PBE run on As5 Cr1 La3 (space group P63/mcm, #193) finished: computed band gap = 0.00 eV
r2SCAN0 run on F2 Sr1 (space group P-62m, #189) finished: computed band gap = 10.37 eV
DD-RSH-CAM with spin-orbit coupling run on defect chalcopyrite HgGa2S4 (space group I-4) finished: computed band gap = 3.12 eV [experiment: band gap 2.84 eV (defect chalcopyrite, 298 K)]
HSE06 run on Br3 Cs1 Cu2 (space group Cmcm, #63) finished: computed band gap = 3.09 eV [experiment: optical gap 3.89 eV (powder, photoluminescence excitation peak at room temperature)]
HSE06 run on Br1 I1 Tl2 (space group Fm-3m, #225) finished: computed band gap = 2.33 eV
r2SCAN run on MnAl2O4 (space group I-4) finished: computed band gap = 2.59 eV
r2SCAN run on Ba2 O6 W1 Zn1 (space group Fm-3m, #225) finished: computed band gap = 3.43 eV
HSE06 run on Cl1 I1 Pt1 (space group C2/c, #15) finished: computed band gap = 1.77 eV
r2SCAN run on Ag4 Pr1 Zn1 (space group F-43m, #216) (remark: 4f levels left out) finished: computed band gap = 0.00 eV
r2SCAN run on Cu1 Mg1 Se3 Te1 (space group P21, #4) finished: computed band gap = 0.00 eV
DD-r2SCANH run on B1 H2 Na1 O12 S3 (space group P1, #1) finished: computed band gap = 11.17 eV
HSE06 run on Cs2RbAs (space group P63/mmc) finished: computed band gap = 0.49 eV
HSE06 run on Br4 Pd1 Rb2 (space group Cmce, #64) finished: computed band gap = 1.29 eV
r2SCAN+rVV10 run on Au1 Cs2 I6 Rh1 (space group Fm-3m, #225) finished: computed band gap = 0.00 eV
HSE06 run on Cu3 I1 S3 Te1 (space group R3m, #160) finished: computed band gap = 1.67 eV
PBE run on cubic LaCuO3 finished: computed band gap = 0.00 eV
r2SCAN run on F3 Li7 Mg1 Mo1 O6 (space group P312, #149) finished: computed band gap = 3.17 eV
r2SCAN+rVV10 run on Cs4 Fe1 I2 Te2 (space group Immm, #71) finished: computed band gap = 1.60 eV
HSEsol run on chalcopyrite AgInS2 (space group I-42d, #122) finished: computed band gap = 1.40 eV [experiment: band gap 1.9 eV (chalcopyrite, direct, at unspecified low temperature, electroreflectance)]
r2SCAN run on Ho4 Os1 Zn3 (space group Im-3m, #229) (remark: 4f levels left out) finished: computed band gap = 0.00 eV
r2SCAN0 run on CaZrF6 (space group Ia-3) finished: computed band gap = 10.51 eV
r2SCAN run on Cs2CoTlH6 (space group Fm-3m) finished: computed band gap = 1.54 eV
HSE06 run on Ge3Mo4S11 (space group P3) finished: computed band gap = 1.61 eV
HSE06 run on K2NaCoCl6 (space group I4/m) finished: computed band gap = 3.19 eV
HSE06 run on Bi1 Cs2 I6 In1 (space group I4/m, #87) finished: computed band gap = 0.96 eV
rev-vdW-DF2 run on Lu2 O2 Se1 (space group P63/mmc, #194) finished: computed band gap = 1.98 eV
r2SCAN run on Hg4 O4 S1 (space group Fddd, #70), ISPIN = 1 finished: computed band gap = 0.00 eV
r2SCAN+U run on Ac3 Fe4 La1 O12 (space group C2/m, #12) finished: computed band gap = 2.74 eV
PBE run on Pd6 Se1 (space group P4/mmm, #123) finished: computed band gap = 0.00 eV
r2SCAN0 run on Mg2SiO4 (space group Cmc21) finished: computed band gap = 8.35 eV [experiment: Mg2SiO4 (forsterite, Pnma): band gap 8.8 eV]
PBE run on Li2 Sr2 Te3 (space group R-3m, #166) finished: computed band gap = 2.14 eV
r2SCANh run on Al1 Ga1 S3 (space group Cc, #9) finished: computed band gap = 3.43 eV